Simulation summary

Formula & Symmetry & System & Theory & V/N [Å³ per atom] & measured \\
\hline
lithium iron nitride (Li$_3$FeN$_2$) & Cmce & - & r2SCAN meta-GGA & 9.1 & - \\
CuAuO(SeO$_3$) & P2$_1$/c & - & r2SCAN+rVV10 & 14.0 & - \\
BaTi$_3$Ga$_5$ intermetallic & Cm & - & r2SCAN meta-GGA & 20.2 & - \\
nickel titanium oxide (Ni$_6$TiO$_8$) & Fm$\bar{3}$m & - & r2SCAN+U & 9.8 & - \\
CrNi2Ga2 & P4/nmm & - & r2SCAN meta-GGA & 12.2 & - \\
Be$_2$B$_2$O$_5$ & P2$_1$ & - & r2SCAN meta-GGA & 7.1 & - \\
Y$_2$NiSiO$_6$ & P$\bar{1}$ & - & r2SCAN+U & 13.0 & - \\
lead oxide (Pb$_3$O$_2$) & Pbcm & - & r2SCAN+rVV10 & 21.5 & - \\
zinc manganese oxide (ZnMn$_3$O$_4$) & I$\bar{4}$2m & - & r2SCAN meta-GGA & 12.6 & - \\
manganese iron silicide (MnFeSi) & Pnma & spin polarization neglected & r2SCAN meta-GGA & 10.9 & - \\
Sr3SiO5 & P4/ncc & - & r2SCAN meta-GGA & 14.5 & volume = 14.32 Å³/atom (diffraction) \\
calcium yttrium oxide (Ca$_2$Y$_2$O$_5$) & Pbam & - & r2SCAN meta-GGA & 14.2 & - \\